r²SCAN+SOC run on hexagonal ThRh2 (space group P63/mmc, hexagonal) finished: electronic density of states near the Fermi level (within about 0.2 eV) = 0.249 states/eV per atom
r2SCAN run on C15 CaPd2 (space group Fd-3m, cubic) finished: electronic density of states near the Fermi level (within about 0.2 eV) = 0.495 states/eV per atom, melting point = 1505 K; vs experiment: melting point = 1573 K
PBEsol run on cubic SnBi (space group Pm-3m, cubic) (remark: doubtful) finished: electronic density of states near the Fermi level (within about 0.2 eV) = 0.609 states/eV per atom
PW91 run on monoclinic Au2NiSn (space group C2/m, monoclinic), at 0.5 GPa finished: electronic density of states near the Fermi level (within about 0.2 eV) = 0.622 states/eV per atom, average Fermi velocity = 5.272 10⁵ m/s
r2SCAN run on hexagonal Hf2PbC (space group P63/mmc, hexagonal) finished: electronic density of states near the Fermi level (within about 0.2 eV) = 0.351 states/eV per atom
LDA+SOC run on Ru finished: electronic density of states near the Fermi level (within about 0.2 eV) = 0.803 states/eV per atom, average Fermi velocity = 6.556 10⁵ m/s
LDA run on cubic Tl2DyCuCl6 (space group Fm-3m, cubic) finished: electronic density of states near the Fermi level (within about 0.2 eV) = 1.778 states/eV per atom, electron spin polarization in an energy window around EF = -99.94 %, largest atomic spin magnetic moment = 4.723 μ_B
PBE run on tetragonal TaGeSi (space group I4mm, tetragonal), +0.75% biaxial strain in the (001) plane finished: electronic density of states near the Fermi level (within about 0.2 eV) = 0.289 states/eV per atom, average Fermi velocity = 7.558 10⁵ m/s, strain energy = 1.801 meV atom⁻¹, average in-plane normal stress (+ tensile, − compressive) = 2.516 GPa
PBE run on tetragonal Zn4ZrP2As2 (space group P4/mmm, tetragonal) finished: electronic density of states near the Fermi level (within about 0.2 eV) = 0.174 states/eV per atom
rev-vdW-DF2 run on tetragonal Ti4CN (space group I-4m2, tetragonal), -1% biaxial strain in the (001) plane finished: electronic density of states near the Fermi level (within about 0.2 eV) = 0.509 states/eV per atom
LAK run on tetragonal LiVO2 (space group P4/mmm, tetragonal) (remark: not the ground state) finished: electronic density of states near the Fermi level (within about 0.2 eV) = 0.262 states/eV per atom, average Fermi velocity = 3.747 10⁵ m/s, electron spin polarization in an energy window around EF = 99.66 %, largest atomic spin magnetic moment = 1.909 μ_B
PBEsol run on delta-WN, +1.6% biaxial strain in the (0001) plane finished: electronic density of states near the Fermi level (within about 0.2 eV) = 0.503 states/eV per atom, average Fermi velocity = 7.077 10⁵ m/s, average in-plane normal stress (+ tensile, − compressive) = 9.988 GPa
r2SCAN run on γ-TiCu, -0.75% uniaxial strain along [110] finished: electronic density of states near the Fermi level (within about 0.2 eV) = 0.583 states/eV per atom, average Fermi velocity = 3.941 10⁵ m/s, strain energy = 0.553 meV atom⁻¹, longitudinal stress in uniaxial tension (+) or compression (−) = -1.306 GPa
PBEsol run on monoclinic NiMo3 (space group P2/m, monoclinic), on the lattice of WMo3 finished: electronic density of states near the Fermi level (within about 0.2 eV) = 1.087 states/eV per atom, average Fermi velocity = 2.963 10⁵ m/s
PBE run on GeS (space group P63/mmc) finished: electronic density of states near the Fermi level (within about 0.2 eV) = 0.126 states/eV per atom
PBEsol run on trigonal Pd3CuSn4 (space group P-3m1, trigonal), on the lattice of Au3CuSn4 finished: electronic density of states near the Fermi level (within about 0.2 eV) = 0.517 states/eV per atom
revTPSS run on orthorhombic HfAg5Sn2 (space group Pmm2, orthorhombic) finished: electronic density of states near the Fermi level (within about 0.2 eV) = 0.416 states/eV per atom
r2SCAN run on orthorhombic Nb2Mo (space group Fmmm, orthorhombic) finished: electronic density of states near the Fermi level (within about 0.2 eV) = 0.818 states/eV per atom, average Fermi velocity = 6.389 10⁵ m/s
PBE run on infinite-layer SrFeO2 (space group P4/mmm, tetragonal) finished: electronic density of states near the Fermi level (within about 0.2 eV) = 0.479 states/eV per atom, average Fermi velocity = 3.180 10⁵ m/s, electron spin polarization in an energy window around EF = -70.07 %, largest atomic spin magnetic moment = 2.777 μ_B; vs experiment: ordered moment = 3.6 μB (for Fe, at 10 K, by neutron diffraction, on a powder)
PBE run on cubic Sc6InSnC2 (space group Fm-3m, cubic), +2% uniaxial strain along [110], other dimensions held finished: electronic density of states near the Fermi level (within about 0.2 eV) = 0.365 states/eV per atom, strain energy = 4.449 meV atom⁻¹, longitudinal stress in uniaxial tension (+) or compression (−) = 3.927 GPa
LDA run on tetragonal CoNiAl2 (space group P4/mmm, tetragonal), -1.2% biaxial strain in the (100) plane finished: electronic density of states near the Fermi level (within about 0.2 eV) = 0.595 states/eV per atom, average Fermi velocity = 3.719 10⁵ m/s, strain energy = 2.191 meV atom⁻¹, average in-plane normal stress (+ tensile, − compressive) = -2.332 GPa
r2SCAN run on monoclinic HfZrTa2Si4 (space group Pm, monoclinic) finished: electronic density of states near the Fermi level (within about 0.2 eV) = 0.357 states/eV per atom
PBEsol run on rhombohedral TiTaC2 (space group R-3m, rhombohedral), on the lattice of VTaC2 finished: electronic density of states near the Fermi level (within about 0.2 eV) = 0.274 states/eV per atom, average Fermi velocity = 6.986 10⁵ m/s
PBE run on tetragonal PbCaVO4 (space group I4mm, tetragonal) finished: electronic density of states near the Fermi level (within about 0.2 eV) = 0.274 states/eV per atom, electron spin polarization in an energy window around EF = 83.32 %, largest atomic spin magnetic moment = 0.849 μ_B